Computed values

Q: What does DFT (LDA) give for hexagonal Mn2In2N3Cl3 (P-6m2, no. 187) (on the lattice of Y2Mn2N3Cl3)?
A: The density of states N(E) averaged over approximately E_F ± 0.2 eV is 0.197 states/eV per atom, the spin polarisation of the electronic states near the Fermi level is 62.80 % and the largest atomic spin magnetic moment is 4.049 μB.

Q: What does PBE+U give for cubic VNiCa2O6 (Fm-3m, no. 225)?
A: The largest atomic spin magnetic moment is 1.540 μB.

Task: estimate the DFT-PBE result for RuNiAl2 (P4/mmm) (-0.8% uniaxial strain along [001]).
Answer: avg. transverse strain ε_T 0.224 %

Task: estimate the WC result for monoclinic Nb2TaAsO10 (Pm, no. 6) (remark: doubtful: it includes the strain energy of another functional's geometry).
Answer: formation energy from the elements -2.23 eV/atom

Q: What does DFT-PBE give for trigonal PtK2C2 (P-3m1, no. 164)?
A: The volume per atom is 24.6 Å³ per atom.

Q: What does DFT-PBE give for trigonal TaWN2 (P-3m1, no. 164)?
A: The formation energy from the elements is -0.56 eV/atom.

Task: estimate the DFT-PBE result for rhombohedral CuCo (R-3m, no. 166).
Answer: formation energy from the elements 0.14 eV/atom

Task: estimate the SevenNet-0 (machine-learned potential) result for rutile TiO2 (P4_2/mnm, no. 136).
Answer: polycrystalline shear modulus in the Voigt-Reuss-Hill approximation 93.03 GPa, Hill Young's modulus E_H 242.5 GPa and total energy with respect to the C2/m structure 41.30 meV/atom
When it is measured, the shear modulus is 115 GPa (rutile) and the Young's modulus is 283 GPa (rutile, ceramic).

Task: estimate the DFT (LDA) result for monoclinic Ga3SeS2 (C2/m, no. 12) (+0.8% biaxial strain in the (010) plane).
Answer: electron effective mass m* 0.15 mₑ

Task: estimate the PBE+D4 result for hexagonal AlBAs2 (P-6m2, no. 187).
Answer: density of states N(E) averaged over approximately E_F ± 0.4 eV 0.373 states/eV per atom

Q: What does DFT-HSE06 give for a free-standing 2D crystal of WZnO4?
A: The theoretical bandgap is 5.06 eV.

Task: estimate the MACE-MPA-0 (machine-learned potential) result for rhombohedral InYN2 (R-3m, no. 166).
Answer: volume per atom 13.9 Å³ per atom

Q: What does revPBE give for orthorhombic HgNiLaSi (Cmmm, no. 65) (+2% biaxial strain in the (001) plane, other dimensions held)?
A: The theoretical bandgap is 0.00 eV.

Task: estimate the PET-MAD-S 1.6 (machine-learned potential) result for orthorhombic Bi2O3 (Fdd2, no. 43).
Answer: volume per atom 17.4 Å³ per atom
In experiments on Bi2O3 (P-421c), the volume is 16.88 Å³/atom (diffraction).

Q: What does DFT-PBE give for rhombohedral RuNi3 (R-3m, no. 166)?
A: The bulk elastic modulus is 218 GPa.

Q: What does DFT-PBEsol give for rhombohedral InCuTe2 (R-3m, no. 166)?
A: The volume per atom is 24.0 Å³ per atom.
Measurements on InCuTe2 (I-42d) find a volume of 29.33 Å³/atom (diffraction).

Q: What does DFT-PBEsol give for Ga2PAs (Cm) (+3% uniaxial strain along [100], other dimensions held)?
A: The mean distance to the closest neighbouring atom is 2.398 Å, the shortest P nearest-neighbour distance is 2.373 Å and the longest P bond length in the first coordination shell is 2.430 Å.

Q: What does DFT-r2SCAN give for tetragonal PtPdGe2 (P4mm, no. 99) (started as P4mm) (remark: doubtful: it includes the strain energy of another functional's geometry)?
A: The formation energy from the elements is -0.37 eV/atom.

Task: estimate the HSEsol result for BaSrZr2O6 (Pmm2) (+1.5% biaxial strain in the (001) plane, other dimensions held).
Answer: theoretical bandgap 4.56 eV

Q: What does DFT-PBEsol give for orthorhombic CdPbSeTe (Amm2, no. 38) (at 8 GPa)?
A: The longest Pb bond length in the first coordination shell is 3.021 Å and the relative change in volume ΔV/V_0 is -12.68 %.

Q: What does AM05 give for cubic In3La (Pm-3m, no. 221) (remark: without LO-TO splitting)?
A: The top zone-centre optical mode is 141 1/cm.

Task: estimate the DFT-PBE result for monoclinic MoCoSc2O6 (C2/m, no. 12) (remark: doubtful).
Answer: crystal density 4.822 g/cm3, mean distance to the closest neighbouring atom 1.993 Å, lattice parameter a 9.734 Å, b 5.544 Å, c lattice constant 5.038 Å and interaxial angle β in the conventional cell 120.3 °

Q: What does r2SCAN+rVV10 give for hexagonal SnTaS4 (P-6m2, no. 187)?
A: The wavenumber of the lowest-lying optical phonon at the Brillouin zone centre (negative if imaginary) is -62.29 1/cm.

Task: estimate the DFT-PBEsol result for rhombohedral AgLi3Cl4 (R-3m, no. 166).
Answer: crystal density 3.240 g/cm3, mean distance to the closest neighbouring atom 2.567 Å, lattice parameter a 3.636 Å, c lattice constant 36.32 Å and Cl-site bond distance averaged over the first neighbor shell 2.548 Å

Q: What does DFT-PBE give for tetragonal ordered Ni3Ga0.5Al0.5 (P4/mmm, no. 123)?
A: The magnetic moment is 0.20 Bohr magnetons per atom.

Q: What does PET-OMat-S (machine-learned potential) give for tetragonal CrTiCa2O6 (P4/mmm, no. 123)?
A: The polycrystalline shear modulus in the Voigt-Reuss-Hill approximation is 81.97 GPa, the Hill Young's modulus E_H is 211.7 GPa, the elastic stiffness coefficient c11 is 262.7 GPa, the elastic stiffness coefficient c12 is 121.8 GPa, the elastic stiffness coefficient c13 is 124.6 GPa and the elastic stiffness coefficient c33 is 254.0 GPa.

Q: What does MACE-MPA-0 (machine-learned potential) give for tetragonal MgSrO2 (P4/mmm, no. 123)?
A: The volume per atom is 14.4 Å³ per atom.

Task: estimate the DFT-PBEsol result for CaCdMn2Bi4 (Pmm2).
Answer: crystal density 8.958 g/cm3, mean distance to the closest neighbouring atom 2.971 Å, lattice parameter a 4.364 Å, b 4.387 Å and c lattice constant 10.63 Å

Q: What does PBE+D3(BJ) give for tetragonal BaCs2GeI6 (P4/mmm, no. 123) (at 1.5 GPa)?
A: The theoretical smallest valence-to-conduction band gap at the same k-point is 1.331 eV.

Q: What does WC give for W6HgSiSe6 (P-6)?
A: The formation energy from the elements is -0.06 eV/atom.

Q: What does SevenNet-l3i5 (machine-learned potential) give for tetragonal Al5CoMoTi (P4/mmm, no. 123) (+0.5% uniaxial strain along [100])?
A: The total energy per atom referenced to zero strain is 0.007 meV/atom and the uniaxial stress σ (positive in tension) is 0.027 GPa.

Q: What does DFT (LDA) give for rhombohedral ordered ZnS0.6Se0.4 (R3m, no. 160)?
A: The electron effective mass m* is 0.14 mₑ.